Computed values

With rigid-ion Morse (force field), we obtain for Al₂O₃ in Pnma, #62 (remark: doubtful: it relaxed to a cell whose proportions differ from the given one's by over 8%) a mean atomic volume of 9.2 Å³ per atom. Experimentally, Al2O3 (R-3c) has a volume of 8.47 Å³/atom (diffraction).